According to WC, CdO4SiZn (Imma, #74) has an effective mass of electrons of 0.24 m_0.
According to HSE03, an isolated sheet of GeTe has a calculated E_g^dir of 0.901 eV.
At the r2SCAN meta-GGA level, an isolated sheet of CdSe2Sn (uniaxial strain ε_xx = +0.75%, x ∥ shortest lattice vector) shows an effective mass of electrons of 0.33 m_0.
According to PBE+D3(BJ), MoS6Se2W3 (Cm, #8) (uniaxially strained by -0.8% along [001]) has a hole effective mass m_h* harmonically averaged over directions of 0.729 m_0, a strain-induced change in total energy of 0.861 meV/atom and an axial stress under uniaxial loading (tensile positive) of -1.826 GPa.
At the DFT (PBEsol) level, an isolated sheet of HfI2Te2 shows an ionization potential of 5.27 eV.
According to SCAN, rocksalt NSc (Fm-3m, #225) (remark: without LO-TO splitting) has a highest-frequency Γ mode without LO–TO splitting of 312 1/cm. Measurements on NSc (Fm-3m) find a highest zone-centre phonon of 340.7 cm⁻¹ (film, spectroscopic ellipsometry).
According to DFT (PBEsol), tetragonal BaO3Ti (P4mm, #99) (uniaxially strained by -1.2% along [110]) has a lattice parameter along the a axis of 3.946 Å, a lattice parameter c of 4.102 Å, a density ρ of 6.064 g/cm^3, a mean nearest-neighbor separation of 2.081 Å, a shortest center-to-vertex distance in the Ba coordination polyhedron of 2.775 Å and a longest Ba–X distance (X = first-shell neighbor) of 2.908 Å. Measurements on unstrained BaO3Ti (P4mm) find a = 4.01 Å. Measurements on unstrained BaO3Ti (tetragonal, P4mm) find a density of 6000 kg/m³, or 6 g/cm³.
At the DFT (PBEsol) level, AgCoPdSn (Pm, #6) shows a net spin moment of 0.32 μ_B/atom.
At the DFT (PBEsol) level, an isolated sheet of S2W shows an ionization potential of 5.76 eV.
According to PET-OMAD-S (machine-learned potential), In2N7Sc4Y (R3m, #160) (remark: without LO-TO splitting) has a highest-frequency Γ mode without LO–TO splitting of 628 1/cm.
According to r2SCAN meta-GGA, Ge2N8Si3Sn (Pm, #6) (10 GPa) (remark: doubtful) has a hole effective mass m_h* harmonically averaged over directions of 2.420 m_0.
At the DFT (PBE) level, Co3FeSe8 (R-3, #148) shows a density ρ of 7.225 g/cm^3, a mean nearest-neighbor separation of 2.403 Å, a lattice parameter along the a axis of 8.241 Å, a lattice parameter c of 10.13 Å and a mean distance d_avg of the 4 nearest atoms from the Se site of 2.448 Å.
According to r2SCAN meta-GGA, PbWO5 (Pm) (on the lattice of HfWO5) (remark: doubtful) has a hole effective mass m_h* harmonically averaged over directions of 2.166 m_0.
At the r2SCAN meta-GGA level, Ti3N2O3 (Cm) (+1% biaxial strain in the (010) plane, other dimensions held) shows a mean nearest-neighbor separation of 1.947 Å, a shortest center-to-vertex distance in the N coordination polyhedron of 1.980 Å and a longest N–X distance (X = first-shell neighbor) of 2.152 Å.
At the GW (G0W0@LDA) level, 2H-Se2W (remark: doubtful) shows a calculated E_gap of 1.15 eV. Experiment gives it a band gap of 1.21 eV (indirect, bulk).
At the DFT-LDA level, TiMo2ReTe8 (P-6m2) (at 3 GPa) shows an electronic density of states near the Fermi level (within about 0.4 eV) of 0.456 states/eV per atom.